* InN4Nb3 (space group Pm-3m): DFT (r2SCAN) max. atomic moment 0.39 Bohr magnetons, magnetisation μ_0M 0.00 T, abs((N_↑ − N_↓)/(N_↑ + N_↓)) at E_F 0.00 %, energy of the lowest non-ferromagnetic order relative to the ferromagnetic state -25 meV per magnetic atom
* Ba2MnO5Ti (space group Ima2): r²SCAN+U max. atomic moment 3.68 Bohr magnetons, magnetisation μ_0M 0.00 T, energy of the lowest non-ferromagnetic order relative to the ferromagnetic state -121 meV per magnetic atom
* ClCu6O8Y (space group Fm-3m): DFT (r2SCAN) max. atomic moment 0.53 Bohr magnetons, magnetisation μ_0M 0.12 T, abs((N_↑ − N_↓)/(N_↑ + N_↓)) at E_F 97 %, energy of the lowest non-ferromagnetic order relative to the ferromagnetic state -6 meV per magnetic atom
* Ba2O6RuTl (space group C2/m): DFT (r2SCAN) max. atomic moment 1.58 Bohr magnetons, magnetisation μ_0M 0.00 T, energy of the lowest non-ferromagnetic order relative to the ferromagnetic state -9 meV per magnetic atom
* MnRu (space group Pm-3m): DFT (r2SCAN) max. atomic moment 3.41 Bohr magnetons, magnetisation μ_0M 1.37 T, abs((N_↑ − N_↓)/(N_↑ + N_↓)) at E_F 62 %, energy of the lowest non-ferromagnetic order relative to the ferromagnetic state 28 meV per magnetic atom
* AsCoV (space group Pnma): DFT (r2SCAN) max. atomic moment 1.70 Bohr magnetons, magnetisation μ_0M 0.00 T
* CuGd4LiO8 (space group Cmmm): DFT (r2SCAN) max. atomic moment 6.85 Bohr magnetons, magnetisation μ_0M 0.00 T, energy of the lowest non-ferromagnetic order relative to the ferromagnetic state -5 meV per magnetic atom
* NY2 (space group R-3m): DFT (r2SCAN) max. atomic moment 0.13 Bohr magnetons, magnetisation μ_0M 0.00 T, abs((N_↑ − N_↓)/(N_↑ + N_↓)) at E_F 0.00 %, energy of the lowest non-ferromagnetic order relative to the ferromagnetic state -14 meV per magnetic atom
* Cu2La3 (space group R-3): DFT (r2SCAN) (remark: the magnetic order is undecided) max. atomic moment 0.11 Bohr magnetons, magnetisation μ_0M 0.06 T, abs((N_↑ − N_↓)/(N_↑ + N_↓)) at E_F 2 %
* Mn2FeWO6 (space group P1): r²SCAN+U max. atomic moment 4.17 Bohr magnetons, magnetisation μ_0M 0.00 T, energy of the lowest non-ferromagnetic order relative to the ferromagnetic state -27 meV per magnetic atom
* Cs2F6Tc (space group P-3m1): DFT (r2SCAN) max. atomic moment 1.73 Bohr magnetons, magnetisation μ_0M 0.00 T, energy of the lowest non-ferromagnetic order relative to the ferromagnetic state -1 meV per magnetic atom
* FeGe2 (space group I4/mcm): DFT (r2SCAN) max. atomic moment 2.08 Bohr magnetons, magnetisation μ_0M 0.00 T, abs((N_↑ − N_↓)/(N_↑ + N_↓)) at E_F 0.00 %, energy of the lowest non-ferromagnetic order relative to the ferromagnetic state -68 meV per magnetic atom [experiment: ordered moment = 1.2 μB (for Fe)]
* NiV2Te2O10 (space group P-1): DFT (r2SCAN) max. atomic moment 1.62 Bohr magnetons, magnetisation μ_0M 0.00 T, energy of the lowest non-ferromagnetic order relative to the ferromagnetic state -5 meV per magnetic atom
* CaCrO3 (space group Pnma): r²SCAN+U max. atomic moment 1.63 Bohr magnetons, magnetisation μ_0M 0.00 T, energy of the lowest non-ferromagnetic order relative to the ferromagnetic state -16 meV per magnetic atom [experiment: ordered moment = 1.38 μB (orthorhombic GdFeO3-type perovskite, powder, for Cr, 1.8 K, zero-field muon spin rotation)]
* MnO6PtS (space group P-31c): r²SCAN+U max. atomic moment 4.30 Bohr magnetons, magnetisation μ_0M 0.00 T, energy of the lowest non-ferromagnetic order relative to the ferromagnetic state -4 meV per magnetic atom
* Cu3O5Si (space group C2/m): r²SCAN+U max. atomic moment 0.73 Bohr magnetons, magnetisation μ_0M 0.00 T, energy of the lowest non-ferromagnetic order relative to the ferromagnetic state -7 meV per magnetic atom
* Ba3O9Ru2 (space group C2/c): r²SCAN+U max. atomic moment 0.94 Bohr magnetons, magnetisation μ_0M 0.00 T, energy of the lowest non-ferromagnetic order relative to the ferromagnetic state -1 meV per magnetic atom
* GaNb2Ni3 (space group P63/mmc): DFT (r2SCAN) max. atomic moment 0.55 Bohr magnetons, magnetisation μ_0M 0.38 T, abs((N_↑ − N_↓)/(N_↑ + N_↓)) at E_F 42 %, energy of the lowest non-ferromagnetic order relative to the ferromagnetic state 14 meV per magnetic atom
* MgCu2-type BaRh2: r²SCAN+rVV10 max. atomic moment 0.28 Bohr magnetons, magnetisation μ_0M 0.10 T, abs((N_↑ − N_↓)/(N_↑ + N_↓)) at E_F 33 %, energy of the lowest non-ferromagnetic order relative to the ferromagnetic state 9 meV per magnetic atom
* FeMg5Rh6 (space group Immm): DFT (r2SCAN) max. atomic moment 3.45 Bohr magnetons, magnetisation μ_0M 0.00 T, abs((N_↑ − N_↓)/(N_↑ + N_↓)) at E_F 0.00 %, energy of the lowest non-ferromagnetic order relative to the ferromagnetic state -48 meV per magnetic atom
* Cd4CuSe5 (space group I-4m2): DFT (r2SCAN) (remark: the magnetic order is undecided) max. atomic moment 0.32 Bohr magnetons, magnetisation μ_0M 0.00 T, abs((N_↑ − N_↓)/(N_↑ + N_↓)) at E_F 0.00 %, energy of the lowest non-ferromagnetic order relative to the ferromagnetic state -1 meV per magnetic atom
* BaNiS2 (space group P4/nmm): r²SCAN+rVV10 max. atomic moment 1.01 Bohr magnetons, magnetisation μ_0M 0.00 T, abs((N_↑ − N_↓)/(N_↑ + N_↓)) at E_F 0.00 %, energy of the lowest non-ferromagnetic order relative to the ferromagnetic state -52 meV per magnetic atom
* Fe3Pd5 (space group Cmmm): DFT (r2SCAN) max. atomic moment 3.43 Bohr magnetons, magnetisation μ_0M 1.20 T, abs((N_↑ − N_↓)/(N_↑ + N_↓)) at E_F 56 %, energy of the lowest non-ferromagnetic order relative to the ferromagnetic state 25 meV per magnetic atom
* CrO6Sc3 (space group R-3): r²SCAN+U (remark: the magnetic order is undecided) max. atomic moment 2.46 Bohr magnetons, magnetisation μ_0M 0.31 T, energy of the lowest non-ferromagnetic order relative to the ferromagnetic state -0.2 meV per magnetic atom
* NiRhSr (space group Imma): DFT (r2SCAN) (remark: the magnetic order is undecided) max. atomic moment 0.38 Bohr magnetons, magnetisation μ_0M 0.00 T, abs((N_↑ − N_↓)/(N_↑ + N_↓)) at E_F 0.00 %, energy of the lowest non-ferromagnetic order relative to the ferromagnetic state -2 meV per magnetic atom
* Bi2FeO6 (space group P321): r²SCAN+U (remark: the magnetic order is undecided) max. atomic moment 3.98 Bohr magnetons, magnetisation μ_0M 0.00 T, abs((N_↑ − N_↓)/(N_↑ + N_↓)) at E_F 10 %, energy of the lowest non-ferromagnetic order relative to the ferromagnetic state -13 meV per magnetic atom
* IrLa2Y (space group Pnma): DFT (r2SCAN) max. atomic moment 0.05 Bohr magnetons, magnetisation μ_0M 0.04 T, abs((N_↑ − N_↓)/(N_↑ + N_↓)) at E_F 6 %, energy of the lowest non-ferromagnetic order relative to the ferromagnetic state 4 meV per magnetic atom
* MnSc2O4 (space group Fd-3m): hybrid DFT (HSE06) max. atomic moment 4.14 Bohr magnetons, magnetisation μ_0M 0.00 T, energy of the lowest non-ferromagnetic order relative to the ferromagnetic state -6 meV per magnetic atom
* Mn2O4Si (space group I-42d): DFT (r2SCAN) max. atomic moment 4.01 Bohr magnetons, magnetisation μ_0M 0.00 T, energy of the lowest non-ferromagnetic order relative to the ferromagnetic state -81 meV per magnetic atom [experiment: Mn2O4Si (orthorhombic, Pnma): ordered moment = 5 μB (for Mn, 4.2 K)]
* CrScSe4V (space group Cm): DFT (r2SCAN) max. atomic moment 2.88 Bohr magnetons, magnetisation μ_0M 0.00 T, energy of the lowest non-ferromagnetic order relative to the ferromagnetic state -23 meV per magnetic atom
* Co5FeGa2 (space group P4/mmm): DFT (r2SCAN) max. atomic moment 3.05 Bohr magnetons, magnetisation μ_0M 1.37 T, abs((N_↑ − N_↓)/(N_↑ + N_↓)) at E_F 9 %, energy of the lowest non-ferromagnetic order relative to the ferromagnetic state 96 meV per magnetic atom
* L11 PdPt: DFT (r2SCAN) (remark: the magnetic order is undecided) max. atomic moment 0.40 Bohr magnetons, magnetisation μ_0M 0.28 T, abs((N_↑ − N_↓)/(N_↑ + N_↓)) at E_F 29 %, energy of the lowest non-ferromagnetic order relative to the ferromagnetic state 3 meV per magnetic atom